First-principles data

Crystal & Symmetry & System & measured & Functional & Remark & Result \\
\hline
ordered InAs$_{0.4}$Sb$_{0.6}$ & R$\bar{3}$m, no. 166 & - & - & PET-OMAD-S (machine-learned potential) & - & C44 31.81 GPa; Poisson's ratio ν$_H$ in the Hill approximation 0.350; longitudinal sound speed in the polycrystalline material 3.376 km s⁻¹; transverse elastic wave velocity in the polycrystal 1.620 km s⁻¹; Debye temperature Θ$_D$ from the average sound velocity 184.4 K \\
Mn$_4$NiC$_2$As & P$\bar{6}$m2, no. 187 & under biaxial strain of -0.8% in the (11$\bar{2}$0) plane & - & r2SCAN & doubtful & V/N 11.0 Å^3/atom \\
SrBiFeTiO6 & R3 & - & - & PBEsol & not the ground state & C44 45.34 GPa; largest local spin magnetic moment μ$_{spin}$ 3.812 μB; Poisson's ratio ν$_H$ in the Hill approximation 0.308; longitudinal sound speed in the polycrystalline material 5.365 km s⁻¹; transverse elastic wave velocity in the polycrystal 2.827 km s⁻¹; Debye temperature Θ$_D$ from the average sound velocity 409.3 K \\
PdAu$_4$Ag & F$\bar{4}$3m, no. 216 & - & - & SevenNet-l3i5 (machine-learned potential) & - & E$_{form}$ 0.08 eV/atom \\
BaLuTe$_2$Br & P4/mmm, no. 123 & - & - & HSE06 & - & E$_{form}$ -1.76 eV/atom \\
AgHgF5 & Immm & - & - & HSE06 & - & calculated VBM–CBM gap 0.00 eV \\
Ta6PtAl & Pm-3 & - & - & MACE-MPA-0 (machine-learned potential) & without LO-TO splitting & ω$_{max}$(Γ) 167 cm-1 \\
CoVAl & I4mm, no. 107 & - & - & PBEsol & - & electronic density of states near the Fermi level (within about 0.2 eV) 0.950 states/eV per atom; avg. Fermi velocity v$_F$ 2.040 10⁵ m/s; Voigt–Reuss–Hill shear modulus 96.17 GPa; E$_{VRH}$ 246.2 GPa; C11 294.0 GPa; C12 118.0 GPa \\
scheelite-type zirconium(IV) silicate & - & - & volume = 10.09 Å³/atom (diffraction) & rigid-ion Morse (force field) & - & V/N 9.9 Å^3/atom \\
CsNaGeF6 & P312 & - & - & PET-MAD-S 1.6 (machine-learned potential) & - & E$_{form}$ -2.97 eV/atom \\
Sc$_3$InTe$_6$ & R3m, no. 160 & - & - & r²SCAN+D3(BJ) & - & V/N 30.4 Å^3/atom \\
BeHg$_2$Se$_2$Te & P3m1, no. 156 & - & - & PBEsol & - & E$_{form}$ -0.26 eV/atom \\
PbZn2O3 & Immm & at 5 GPa & - & r2SCAN & - & hole eff. mass (directional harmonic avg.) 0.840 m₀ \\
Pt$_2$Ni$_3$CoAl$_6$ & Amm2, no. 38 & - & - & rev-vdW-DF2 & - & electronic density of states near the Fermi level (within about 0.4 eV) 0.473 states/eV per atom; spin polarisation in the vicinity of the Fermi level -3.63 %; largest local spin magnetic moment μ$_{spin}$ 0.402 μB \\
InGa3O6 & Cm & - & - & TPSS & - & E$_{form}$ -1.77 eV/atom \\
NiPt & P2/m & +3% uniaxial strain along [001], other dimensions held & - & MACE-MPA-0 (machine-learned potential) & - & strain energy E$_s$ 11.45 meV/atom; uniaxial stress (tension positive) 8.635 GPa \\